Q: What does r²SCAN give for rhodium iridium boride (Rh$_{4}$IrB$_{4}$) (space group P6$_{3}$/mmc, no. 194)?
A: The ΔH$_{f}$ is -0.37 eV/atom.

Q: What does r²SCAN+U give for lead manganite (space group R$\bar{3}$m, no. 166)?
A: The ΔH$_{f}$ is -1.65 eV/atom.

Q: What does r²SCAN+U give for beta-BaVSi$_{2}$O$_{7}$?
A: The ΔH$_{f}$ is -3.07 eV/atom.

Q: What does PBE give for the Cr-Pd-Pt compound CrPdPt (space group P4mm, no. 99)?
A: The ΔH$_{f}$ is -0.22 eV/atom.

Task: estimate the r²SCAN+rVV10 result for Sb2Te3 (space group C2/m).
Answer: ΔH$_{f}$ -0.09 eV/atom
In the lab, Sb2Te3 (rhombohedral, R-3m) shows a formation enthalpy of -56.5 kJ/mol (298 K).

Q: What does r²SCAN+rVV10 give for BYF (space group C2/m, no. 12)?
A: The ΔH$_{f}$ is -4.48 eV/atom.

Q: What does r²SCAN+U give for sodium calcium iron fluoride (NaCaFeF$_{6}$) (space group P312, no. 149)?
A: The ΔH$_{f}$ is -3.26 eV/atom.

Task: estimate the r²SCAN+U result for nickel titanate (space group C2, no. 5).
Answer: ΔH$_{f}$ -2.36 eV/atom
In experiments on NiTiO3 (R-3), the formation enthalpy is -1202 kJ/mol (298 K, Kubaschewski's thermochemical tables).

Q: What does r²SCAN give for cesium rhodium bromide (CsRhBr$_{3}$) (space group Pm$\bar{3}$m, no. 221) (no spin)?
A: The ΔH$_{f}$ is -0.99 eV/atom.

Q: What does r²SCAN give for potassium silver calcium telluride (KAg$_{2}$CaTe$_{4}$) (space group I4mm, no. 107)?
A: The ΔH$_{f}$ is -0.78 eV/atom.

Task: estimate the r²SCAN result for scandium magnesium silicide (ScMgSi) (space group P4/nmm, no. 129).
Answer: ΔH$_{f}$ -0.45 eV/atom

Q: What does r²SCAN+rVV10 give for rubidium mercury selenide (Rb$_{2}$Hg$_{3}$Se$_{4}$) (space group Ibam, no. 72)?
A: The ΔH$_{f}$ is -0.71 eV/atom.

Task: estimate the r²SCAN result for strontium oxide (space group P3m1, no. 156).
Answer: ΔH$_{f}$ -2.82 eV/atom
As measured, SrO (NaCl type, Fm-3m) has a formation enthalpy of -592 kJ/mol (298 K).

Task: estimate the r²SCAN result for PdCuSn (space group Pnma).
Answer: ΔH$_{f}$ -0.22 eV/atom

Q: What does r²SCAN+rVV10 give for Fe2ReO6 (space group P42/mnm)?
A: The ΔH$_{f}$ is -1.71 eV/atom.

Task: estimate the r²SCAN result for thorium iridium silicide (ThIr$_{2}$Si$_{2}$) (space group P4/nmm, no. 129).
Answer: ΔH$_{f}$ -1.16 eV/atom